iridium monosilicide in F-43m, no. 216, at 12 GPa | r²SCAN (remark: without LO-TO splitting) | highest zone-center phonon: 465 cm-1
Ni5CuAl6 in Cmmm | EAM (force field) (remark: without LO-TO splitting) | highest zone-center phonon: 317 cm-1
Ni2IrPtSi4 in Pm, no. 6 | SevenNet-0 (machine-learned potential) (remark: without LO-TO splitting) | highest zone-center phonon: 370 cm-1
WNbMo2 in P2/m | SevenNet-l3i5 (machine-learned potential) (remark: without LO-TO splitting) | highest zone-center phonon: 219 cm-1
PtFeMn in P3m1, no. 156 | SevenNet-0 (machine-learned potential) (remark: without LO-TO splitting) | highest zone-center phonon: 395 cm-1
alpha-beryllium dichloride, -1% biaxial strain in the (100) plane | MACE-MPA-0+D3(BJ) (machine-learned potential) (remark: without LO-TO splitting) | highest zone-center phonon: 668 cm-1
TlLuPI in R3m, no. 160, -2.4% biaxial strain in the (0001) plane | PBE+D3(BJ) (remark: without LO-TO splitting) | highest zone-center phonon: 278 cm-1
NiCo2Si6 in P-3m1, no. 164, -3.6% biaxial strain in the (0001) plane | r²SCAN (remark: without LO-TO splitting) | highest zone-center phonon: 416 cm-1
CaSr2O3 in P-3m1, no. 164 | SevenNet-0 (machine-learned potential) (remark: without LO-TO splitting) | highest zone-center phonon: 418 cm-1
HgBa in Pm-3m, no. 221, -1% biaxial strain in the (001) plane | PET-OMat-S (machine-learned potential) (remark: without LO-TO splitting) | highest zone-center phonon: 66 cm-1
TaAuO4 in P2/c, no. 13 | SevenNet-0 (machine-learned potential) (remark: without LO-TO splitting) | highest zone-center phonon: 797 cm-1
tetragonal rutile stannic oxide, +3% biaxial strain in the (001) plane | RPBE (remark: without LO-TO splitting) | highest zone-center phonon: 653 cm-1 [experiment: unstrained SnO2 (rutile (cassiterite), P42/mnm): highest zone-centre phonon 773 cm⁻¹ (Raman)]
YAl4N5 in C2/m | r²SCAN (remark: without LO-TO splitting) | highest zone-center phonon: 812 cm-1
lead zirconate titanate 50/50 in I4/m, no. 87 | GGA-PBEsol (remark: without LO-TO splitting) | highest zone-center phonon: 787 cm-1
In2NP in P3m1, no. 156 | r²SCAN (remark: without LO-TO splitting) | highest zone-center phonon: 497 cm-1
SnIn2PdAu4 in Pmm2, no. 25 | PET-OMat-S (machine-learned potential) (remark: without LO-TO splitting) | highest zone-center phonon: 152 cm-1
ZnCdS2 in P3m1, no. 156 | GGA-PBEsol (remark: without LO-TO splitting) | highest zone-center phonon: 335 cm-1
cubic HgCsCl3, +1.5% uniaxial strain along [110] | PBEsol+D3 (remark: without LO-TO splitting) | highest zone-center phonon: 243 cm-1
Cd2STe in R-3m, no. 166 | GGA-PBEsol (remark: without LO-TO splitting) | highest zone-center phonon: 191 cm-1
PbMgSe2 in R-3m, no. 166 | GGA-PBEsol (remark: without LO-TO splitting) | highest zone-center phonon: 221 cm-1
nickeline (nickel monoarsenide), -2.4% biaxial strain in the (0001) plane | DFT-LDA (remark: without LO-TO splitting) | highest zone-center phonon: 287 cm-1
Si3Ge5 in P-43m, no. 215, +1% biaxial strain in the (001) plane, other dimensions held | DFT-LDA (remark: without LO-TO splitting) | highest zone-center phonon: 402 cm-1
HfGe5N8 in I-4, no. 82 | PET-OMat-S (machine-learned potential) (remark: without LO-TO splitting) | highest zone-center phonon: 838 cm-1
AgBSi in P63/mmc | MACE-MPA-0 (machine-learned potential) (remark: doubtful: it relaxed to a cell whose proportions differ from the given one's by over 8%; without LO-TO splitting) | highest zone-center phonon: 700 cm-1
GaAlSe3 in Cm | MACE-MPA-0 (machine-learned potential) (remark: without LO-TO splitting) | highest zone-center phonon: 364 cm-1
KGaGeO4 in P63 | MACE-MPA-0+D3(BJ) (machine-learned potential) (remark: without LO-TO splitting) | highest zone-center phonon: 918 cm-1
BaMg4 in I4/mmm | PET-OMat-S (machine-learned potential) (remark: without LO-TO splitting) | highest zone-center phonon: 209 cm-1
CdBaC2O6 in R-3m, no. 166 | PBEsol+D3(BJ) (remark: without LO-TO splitting) | highest zone-center phonon: 1429 cm-1
PbTi2SnO6 in P4/mmm | MACE-MPA-0 (machine-learned potential) (remark: without LO-TO splitting) | highest zone-center phonon: 645 cm-1
Ti3Ta3Al2C4 in P-3m1 | PET-MAD-S 1.6 (machine-learned potential) (remark: without LO-TO splitting) | highest zone-center phonon: 686 cm-1
NiNa2O2 in Immm, no. 71, +3% uniaxial strain along [100], other dimensions held | PET-MAD-S 1.6 (machine-learned potential) (remark: without LO-TO splitting) | highest zone-center phonon: 608 cm-1
MgPbCSe in R3m | MACE-MPA-0 (machine-learned potential) (remark: without LO-TO splitting) | highest zone-center phonon: 446 cm-1